Computed values

compound; symmetry; case; measured; functional; remark; result
Ca2V3O8; C2/m; +1.5% biaxial strain in the (001) plane; -; HSE06; -; "lattice parameter a 11.32 Å; cell parameter along the b axis 6.262 Å; lattice constant c 4.821 Å; mass density 3.787 g/cc; average nearest-neighbor distance ⟨dNN⟩ 1.907 Å; minimum first-shell distance around Ca 2.319 Å"
BiAsTe; Pnma, no. 62; -; -; PET-MAD-S 1.6 (machine-learned potential); -; B0 22 GPa
LaYO3; R-3, no. 148; at 3 GPa; -; SCAN; -; theoretical Eg 4.52 eV
LaZrCo2Ge2; P-3m1, no. 164; -; -; PBEsol; -; heat of formation -0.70 eV per atom
NbCu7; Fm-3m, no. 225; +0.8% biaxial strain in the (001) plane; -; PBEsol; -; V/N 12.5 Å3/atom
Zr5Au4Co; P4/mmm, no. 123; -; -; PBEsol; -; V/N 18.3 Å3/atom
CdH2; P4_2/mnm, no. 136; -; -; r2SCAN; doubtful; average nearest-neighbor distance ⟨dNN⟩ 1.977 Å
Pb7Bi2; P-31m, no. 162; -2.4% biaxial strain in the (0001) plane; -; r2SCAN; -; "mass density 11.26 g/cc; out-of-plane strain normal to (0001) 2.391 %"
ScAg2O4; I4_1/a, no. 88; +1.5% uniaxial strain along [001], other dimensions held; -; r2SCAN; -; "elastic strain energy 1.903 meV/atom; axial stress under uniaxial loading (tensile positive) 3.738 GPa"
Na2BaSrB2O6; Cm; -; -; r2SCAN; -; theoretical smallest direct gap 4.397 eV
Co7NiGe4; C2/m; -; -; HSE03; -; "DOS within ~0.4 eV of EF 0.233 states/eV per atom; spin polarization P close to the Fermi level -0.04 %; maximum local spin moment 1.796 μ_B"
CdPb3Zn2O6; Cmm2, no. 35; -; -; rev-vdW-DF2; -; heat of formation -1.12 eV per atom
TiC; P-6m2, no. 187; on the lattice of MoC; -; r2SCAN; -; "DOS within ~0.2 eV of EF 0.171 states/eV per atom; elastic stiffness c11 -217.9 GPa; elastic stiffness c12 835.0 GPa; elastic stiffness c13 115.0 GPa; elastic stiffness c33 591.4 GPa; elastic stiffness c44 -64.82 GPa"
HfSi; F-43m, no. 216; -; -; MS-PBEl; -; energy difference ΔE with respect to the Pnma phase 1380 meV/atom
MgZrRuRh; P-42m; -; -; r2SCAN; -; "DOS within ~0.4 eV of EF 0.485 states/eV per atom; isotropic shear modulus μ (Hill approximation) 73.68 GPa; modulus of elasticity (Hill average) 191.6 GPa; elastic stiffness c11 272.0 GPa; elastic stiffness c12 110.2 GPa; elastic stiffness c13 101.8 GPa"
CrFe2AuN; P4/mmm; -; -; PBEsol+DMFT; -; "largest lasting magnetic moment of any d shell in the paramagnetic regime 2.060 μ_B; maximum instantaneous local moment of a d shell 2.808 μ_B; quasiparticle mass enhancement factor m*/mb 4.262"
SnSiTe3; P-31m, no. 162; +1.5% biaxial strain in the (0001) plane; -; LDA; -; theoretical Eg 0.00 eV
AlBiO3; C2/m, no. 12; +2% biaxial strain in the (001) plane; -; PBEsol; -; V/N 12.3 Å3/atom
AlW7; P4/mmm, no. 123; -; -; PET-OMat-S (machine-learned potential); -; lowest ω_opt(Γ) (< 0 if imaginary) 107.5 cm-1
U3Sb4; I-43d; +0.8% biaxial strain in the (111) plane; unstrained U3Sb4 (I-43d): a = 9.113 Å; PBEsol; -; "lattice parameter a 8.980 Å; mass density 11.02 g/cc; average nearest-neighbor distance ⟨dNN⟩ 3.063 Å; minimum first-shell distance around U 3.062 Å; first-shell U bond distance (max.) 3.162 Å; out-of-plane strain normal to (111) -0.717 %"
Hf5CrN6; C2/m; -; -; HSE06; not the ground state; heat of formation -1.55 eV per atom
MgHg5Se6; R3, no. 146; -; -; MACE-MPA-0 (machine-learned potential); -; "elastic stiffness c44 11.57 GPa; ν (Hill average) 0.353; longitudinal sound velocity vl (polycrystalline) 2.876 km s⁻¹; isotropic aggregate VS 1.371 km s⁻¹; Debye temperature ΘD from the average sound velocity 147.2 K"
SeOCl2; Pca2_1, no. 29; -; -; HSE06+D3; -; "theoretical smallest direct gap 4.689 eV; hole effective mass mh* harmonically averaged over directions 2.452 m_e"
MgTl2Se4; P-42m; -; -; PET-OMat-S (machine-learned potential); -; B0 24 GPa